1. B₈Hf₅Sn₂ (P6̄m2, No. 187): PBEsol shear modulus G 146 GPa, elastic modulus 345 GPa
2. CrO₆Sb₂ (C2/c, No. 15): r2SCAN+U shear modulus G 95 GPa, elastic modulus 240 GPa
3. As₂Li₂MgZn (I4̄2d, No. 122): r2SCAN shear modulus G 43 GPa, elastic modulus 102 GPa
4. Y6Zr3O13Cl2F2 (R-3m): r2SCAN+rVV10 shear modulus G 42 GPa, elastic modulus 109 GPa
5. Ba₄CuNiO₁₂Ti₂ (C2/m, No. 12): r2SCAN shear modulus G 53 GPa, elastic modulus 138 GPa
6. Ba2PbO4 (Pbam): PBEsol shear modulus G 33 GPa, elastic modulus 88 GPa
7. Bi₂Ni₁₀PbZn₈ (I4/mmm, No. 139): r2SCAN shear modulus G 34 GPa, elastic modulus 89 GPa
8. L12 Pt3Ag (Pm-3m): r2SCAN shear modulus G 64 GPa, elastic modulus 176 GPa
9. Ni₂Pt₃Sc₂Ta₂ (I4/mmm, No. 139): r2SCAN shear modulus G 47 GPa, elastic modulus 130 GPa
10. kyanite (Al2SiO5) (P-1): r2SCAN shear modulus G 134 GPa, elastic modulus 327 GPa; vs measured: shear modulus = 96.6 GPa (kyanite, 298 K); Al2SiO5 (sillimanite, Pnma): Young's modulus = 236 GPa (single crystal, isotropic average)
11. Bi₂Hf₂N (P3̄m1, No. 164): r2SCAN shear modulus G 24 GPa, elastic modulus 61 GPa
12. CaPdC3 (P6/mmm): r2SCAN shear modulus G 69 GPa, elastic modulus 174 GPa
13. AsN₄Pa₃ (R3̄m, No. 166): r2SCAN shear modulus G 91 GPa, elastic modulus 235 GPa
14. N₄SnSr₄ (P1̄, No. 2): r2SCAN shear modulus G 34 GPa, elastic modulus 88 GPa
15. anticotunnite sodium monosulfide: r2SCAN shear modulus G 14 GPa, elastic modulus 37 GPa
16. As₃Hf₂Si (P4̄m2, No. 115): r2SCAN shear modulus G 62 GPa, elastic modulus 160 GPa
17. MgZrF6 (Fm-3m): r2SCAN shear modulus G 39 GPa, elastic modulus 102 GPa
18. IMg₂Sb₃ (C2/c, No. 15): r2SCAN+rVV10 shear modulus G 14 GPa, elastic modulus 35 GPa
19. burnt lime (CaO) (P6₃/mmc, No. 194): r2SCAN shear modulus G 69 GPa, elastic modulus 173 GPa; vs measured: CaO (Fm-3m): shear modulus = 81 GPa, Young's modulus = 200 GPa (ceramic)
20. Hg₂Os₂Zr₃ (I4/mmm, No. 139): r2SCAN shear modulus G 50 GPa, elastic modulus 133 GPa
21. low clinoferrosilite (iron(II) metasilicate): r2SCAN shear modulus G 51 GPa, elastic modulus 131 GPa; vs measured: FeSiO3 (ferrosilite, Pbca): shear modulus = 52 GPa (298 K, Voigt-Reuss-Hill average)
22. MnFeCoSi (F-43m): r2SCAN shear modulus G 133 GPa, elastic modulus 335 GPa
23. O₁₂TeTl₄W (P321, No. 150): r2SCAN+rVV10 shear modulus G 37 GPa, elastic modulus 101 GPa
24. H₂₁Li₂₁Pd₁₆ (I4/mmm, No. 139): r2SCAN shear modulus G 35 GPa, elastic modulus 89 GPa
25. NH₄C₄H₄(CH₂O₂N) (P1̄, No. 2): r2SCAN+rVV10 shear modulus G 24 GPa, elastic modulus 58 GPa
26. Sn2GeO6 (Pbcn): r2SCAN shear modulus G 103 GPa, elastic modulus 268 GPa
27. Ni5Ir10Au3 (P-3m1): r2SCAN shear modulus G 109 GPa, elastic modulus 285 GPa
28. BiO₄Y (P2/c, No. 13): r2SCAN shear modulus G 43 GPa, elastic modulus 116 GPa
29. Au7SnRuSb7F48 (P1): r2SCAN+rVV10 shear modulus G 7 GPa, elastic modulus 20 GPa
30. RbI (Cmcm): r2SCAN+rVV10 shear modulus G 6 GPa, elastic modulus 15 GPa; vs measured: RbI (Fm-3m): Young's modulus = 13 GPa (polycrystal, 298 K); RbI (rock salt, Fm-3m): shear modulus = 5.02 GPa (300 K, Hill average of measured single-crystal constants, ultrasonic pulse)
31. Ruddlesden-Popper Sr2ZrO4 (I4/mmm): r2SCAN shear modulus G 73 GPa, elastic modulus 184 GPa
32. As₆CsTe₂Th₃Y₄ (R3̄m, No. 166): r2SCAN shear modulus G 39 GPa, elastic modulus 97 GPa